orthorhombic RhSn (space group Pnma), -1.2% biaxial strain parallel to (100) by SevenNet-l3i5 (machine-learned potential) (remark: doubtful: it relaxed to a cell whose proportions differ from the given one's by over 8%) => volume 18.9 A^3/atom [expt.: unstrained RhSn (P213): volume 16.90 Å³/atom (diffraction)]
cubic Xe (xenon) (space group Fm-3m) by DFT-LDA => volume 49.7 A^3/atom
monoclinic Zn$_2$Si$_2$P$_3$Sb (space group C2) by SevenNet-0 (machine-learned potential) => volume 21.2 A^3/atom
orthorhombic Y$_8$C$_2$BiPb$_3$ (space group Amm2) by DFT (PBEsol) => volume 25.8 A^3/atom
rhombohedral FeCoNi$_3$ (space group R3m) by r2SCAN meta-GGA => volume 10.8 A^3/atom
monoclinic Zr$_2$CoNiSi$_2$ (space group C2/m), [100] axis strained uniaxially by -1.5% by HSE06 hybrid DFT => volume 14.5 A^3/atom
tetragonal MoRh (space group P4/mmm) by PET-OMat-S (machine-learned potential) => volume 14.7 A^3/atom
orthorhombic MgMoMn$_2$B$_4$ (space group Pmmm) by OFR2 => volume 9.5 A^3/atom
AlB2-type NbB2 (space group P6/mmm) by HSE06 hybrid DFT => volume 9.1 A^3/atom
monoclinic Ag$_2$Al$_2$SeS$_3$ (space group C2) by HSEsol => volume 21.4 A^3/atom
monoclinic ScSb$_3$S$_2$Se$_2$Te$_2$ (space group Cm) by r²SCAN+D3(BJ) => volume 28.0 A^3/atom
trigonal NaLi$_2$AcP$_2$ (space group P-3m1) by MACE-MPA-0 (machine-learned potential) => volume 20.5 A^3/atom